Computed values

compound  space group  system  observed  method  remark  result
monoclinic Li2ZrO3  -  (001)-plane biaxial strain: +3%  -  RPBE  -  conduction-band effective mass 0.84 m0
CrN  No. 187  (11-20)-plane biaxial strain: -1.2%  -  AM05  -  computed band gap 0.00 eV
Hg4SSe2Te  No. 156  -  -  SevenNet-0 (machine-learned potential)  -  B_0 40 GPa
Au2PbSnTe4  I-4  -  -  PET-OMAD-S (machine-learned potential)  without LO-TO splitting  highest-frequency Γ mode without LO–TO splitting 155 cm⁻¹
PdNiGe2  No. 31  (010) in-plane biaxial strain of -2.4%, no out-of-plane cell relaxation  -  optB86b-vdW  -  density of states N(E) averaged over approximately E_F ± 0.2 eV 0.265 states/eV per atom; energy relative to the unstrained structure 16.55 meV per atom; mean in-plane stress (negative in compression) -7.665 GPa
Zn3Ga2O6  No. 160  (0001)-plane biaxial strain: -1%  -  DFT (PBE)  -  V/N 11.5 Å3/atom
2H delafossite CuAlO2  -  (0001)-plane biaxial strain: -1.2%  unstrained CuAlO2 (R-3m): static permittivity = 9.3 (single crystal, in the basal plane, infrared reflectance and fringe fit)  DFT (r2SCAN)  -  static dielectric constant 9.1
WCo2Al  No. 225  spins antiparallel between neighbouring (111) planes  -  DFT (PBEsol)  -  computed band gap 0.00 eV
cristobalite-like BPO4  -  -  -  DFT (r2SCAN)  -  conduction-band effective mass 0.56 m0
MoWO6  No. 99  [100] axis strained uniaxially by +1.5%  -  HSE06@PBE  -  computed minimum direct energy gap 1.802 eV
tetragonal SrSi2  -  (001)-plane biaxial strain: +1.5%  -  revTPSS  -  density of states N(E) averaged over approximately E_F ± 0.2 eV 0.283 states/eV per atom
HfSnO4  Cmmm  -1% uniaxial strain along [010]  -  DFT (PBEsol)  -  unit cell dimension a 6.767 Å; b lattice parameter 6.757 Å; length of lattice vector c 3.205 Å; mass per unit volume 8.185 g/cc; avg. NN distance r_NN 2.067 Å; shortest center-to-vertex distance in the O coordination polyhedron 2.062 Å
ZnSnO2  P4mm  -  -  PBE+D3(BJ)+U  doubtful  conduction-band effective mass 0.54 m0
RhCo  Fd-3m  -  -  MACE-MPA-0 (machine-learned potential)  -  polycrystalline shear wave velocity 3.405 km/s; Debye temperature (elastic) 479.8 K
Ba2NbTiO6  P4/mmm  -  -  rSCAN  -  density of states N(E) averaged over approximately E_F ± 0.2 eV 0.203 states/eV per atom
BaSrOSe  P4/mmm  -  -  MS2  -  computed band gap 1.96 eV
TaMoW2  No. 216  -  -  rev-vdW-DF2  without LO-TO splitting  highest-frequency Γ mode without LO–TO splitting 228 cm⁻¹
Ca2SnPBr3  No. 123  [100] axis strained uniaxially by +0.75%  -  DFT (PBEsol)  -  V/N 28.7 Å3/atom
Ti2SiGe3  C222  +1% biaxial strain in the (001) plane  -  DFT (PBEsol)  -  distance from germanium to the furthest atom in its first coordination sphere 3.311 Å; lattice strain perpendicular to the (001) planes -0.365 %
omega-Ti  -  -  shear modulus = 60 GPa (polycrystal, resonant ultrasound), Young's modulus = 152 GPa (polycrystal, resonant ultrasound), C11 = 178.9 GPa (300 K, measured polycrystal stiffness), C12 = 90.2 GPa (300 K, measured polycrystal stiffness)  DFT (PBEsol)  -  density of states N(E) averaged over approximately E_F ± 0.2 eV 0.968 states/eV per atom; average electron speed at the Fermi level 2.355 10⁵ m/s; arithmetic mean of the Voigt and Reuss shear moduli 64.36 GPa; Hill Young's modulus E_H 163.7 GPa; single-crystal elastic constant C11 205.9 GPa; single-crystal elastic constant C12 86.69 GPa
HgAsSe2  R-3m  -  -  PET-OMat-S (machine-learned potential)  -  arithmetic mean of the Voigt and Reuss shear moduli 11.87 GPa; Hill Young's modulus E_H 33.10 GPa; single-crystal elastic constant C11 82.80 GPa; single-crystal elastic constant C12 38.57 GPa; single-crystal elastic constant C13 39.51 GPa; single-crystal elastic constant C33 72.49 GPa
lonsdaleite (C)  No. 194  (10-10)-plane biaxial strain: -4.5%  -  PET-OMat-S (machine-learned potential)  -  energy relative to the unstrained structure 97.25 meV per atom; mean in-plane stress (negative in compression) -65.79 GPa
tetragonal LaVO4  I41/amd  +1% biaxial strain in the (100) plane  -  DFT (PBEsol)  -  conduction-band effective mass 1.20 m0
LaSbO4  No. 36  -  -  SevenNet-0 (machine-learned potential)  -  E_f -2.39 eV atom⁻¹
CdZnS2  No. 115  [110] axis strained uniaxially by +1%  -  DFT (PBE)  -  directional harmonic mean hole mass ⟨1/m_h*⟩⁻¹ 0.339 m0
WMo3Te8  No. 44  -  -  DFT-LDA  -  computed band gap 0.72 eV
BaSrIn2As2  Pm  -  -  DFT (PBEsol)  -  average distance from the In site to its 3 nearest neighbors 2.805 Å
NiPS4  C2/m  -  -  optB88-vdW  -  density of states N(E) averaged over approximately E_F ± 0.4 eV 0.471 states/eV per atom; spin polarization ratio near the Fermi energy 16.35 %; maximum spin magnetic moment on a single atom 0.272 μB
Cr2PBr2I  No. 25  ferromagnetically ordered  -  DFT-LDA  -  density of states N(E) averaged over approximately E_F ± 0.2 eV 0.332 states/eV per atom; spin polarization ratio near the Fermi energy 98.94 %; maximum spin magnetic moment on a single atom 3.005 μB
Fe3CoMn3  Cm  +1% biaxial strain in the (100) plane  -  MACE-MPA-0 (machine-learned potential)  -  energy relative to the unstrained structure 1.368 meV per atom; mean in-plane stress (negative in compression) 1.897 GPa
GaAl4As5  No. 8  -  -  MACE-MPA-0 (machine-learned potential)  -  V/N 23.4 Å3/atom
Al4PAsSb2  No. 156  lattice fixed to that of Ga4PAsSb2  -  PET-MAD-S 1.6 (machine-learned potential)  without LO-TO splitting  highest-frequency Γ mode without LO–TO splitting 424 cm⁻¹